DFT results

formula; space group; case; method; volume [Å³ per atom]; expt.
tetragonal LaAg₂AlIn; P4/mmm, no. 123; 2/2 SL; PBEsol; 22; -
perovskite KZnF₃; -; -; PBEsol; 13; volume = 13.29 Å³/atom (diffraction)